HSE06@PBE predicts that cubic PbHfO3 in Pm-3m (started as Pm-3m) has a calculated lowest direct band-gap energy E$_{dir}$ of 3.520 eV. Measurements on PbHfO3 (perovskite, Pbam) find a band gap of 3.4 eV (optical measurement). PBE gives rhombohedral Al$_2$S$_3$ in R$\bar{3}$c, No. 167 ((0001) in-plane biaxial strain of +2%) a calculated lowest direct band-gap energy E$_{dir}$ of 2.667 eV. Experiment gives unstrained Al2S3 (P61) a band gap of 4.1 eV.